Simulation summary

At the SevenNet-l3i5 (machine-learned potential) level, ZrMoN<sub>2</sub> [P-6m2] shows a volume per atom of 11.2 Å³ per atom.
When unstrained HfN (Fm-3m) is measured, the volume is 11.53 Å³/atom (diffraction). According to PBE, rock salt HfN (uniaxial strain ε = -0.8% along [110]) has a volume per atom of 11.6 Å³ per atom.